HISS run on SiO2 in P21/c finished: computed band gap = 8.57 eV; vs measured: SiO2 (phase not stated): band gap = 9.0 eV (300 K)
SCAN run on Ga2Al2As3Bi in Fmm2 (remark: doubtful: it includes the strain energy of another functional's geometry) finished: formation energy = -0.32 eV/atom
r2SCAN run on CsIO3 (cesium iodate) in R3m finished: volume = 20.6 Å³/atom; vs measured: volume = 20.37 Å³/atom (296 K, diffraction)
r2SCAN run on SrPbF6 in R-3m finished: volume = 14.5 Å³/atom; vs measured: SrPbF6 (P42/mmc): volume = 15.20 Å³/atom (diffraction)